Simulation summary

[DFT (PBE)] Ag6O2ClBr in P4/mmm (remark: doubtful): average DOS within approximately ±0.2 eV of the Fermi level = 0.149 states/eV per atom
[DFT (r2SCAN)] ZrSi2N4 in Pm (remark: doubtful: the k-points may have missed a band edge, or a crossing of bands): conduction-band effective mass = 1.05 m_0
[DFT (PBEsol)] HfSiO4 (hafnium silicate) in F-43m: atomic volume = 23 Å³ per atom; vs observed: HfSiO4 (I41/amd): volume = 10.73 Å³/atom (diffraction)
[DFT (LDA)] InCrF4 in P-43m: average DOS within approximately ±0.2 eV of the Fermi level = 0.950 states/eV per atom, near-EF spin polarization = 100 %, maximum atom-resolved spin moment = 2.972 μ_B
[DFT (LDA)] SnWO5 in Pm, +1.8% shear, axes [100] and [010] (remark: doubtful: the cells may differ in a second way, such as a distortion that only some of them made, so their differences needn't come from the stated change): harmonic mean of the directional hole effective masses = 2.181 m_0
[DFT (r2SCAN)] Ni3GeSi2 in Pm, +1% axial strain in the [001] direction: maximum first-shell Ni–neighbour separation r_max = 2.749 Å, average Poisson strain = -0.447 %
[DFT (PBEsol)] MnFe2Co in C2/m, -3.6% axial strain in the [100] direction: average DOS within approximately ±0.2 eV of the Fermi level = 1.034 states/eV per atom, near-EF spin polarization = 35.34 %, maximum atom-resolved spin moment = 2.452 μ_B
[DFT (r2SCAN)] Pb4Zr2Sb2O13 in Imm2, -1.2% uniaxial strain along [100]: computed smallest valence-to-conduction band gap at the same k-point = 2.532 eV
[DFT (PBE)] BiFeO3 in R3m: atomic volume = 13 Å³ per atom; vs observed: BiFeO3 (R3c): volume = 12.47 Å³/atom (295 K, diffraction)
[HSE06@PBE] Al2TaNbO8 in Cm, -2.4% biaxial strain in the (010) plane: computed smallest valence-to-conduction band gap at the same k-point = 5.959 eV
[MACE-MPA-0 (machine-learned potential)] LiNi3Cu3Ga in Amm2: atomic volume = 12 Å³ per atom
[optB88-vdW] 1T-NbTe2 in P-3m1, +2.25% shear strain between [1-100] and [0001]: average DOS within approximately ±0.2 eV of the Fermi level = 0.705 states/eV per atom, Fermi velocity averaged over the Fermi surface = 4.089 10⁵ m/s, energy difference ΔE with respect to the unstrained lattice = 0.579 meV/atom, shear stress = 0.292 GPa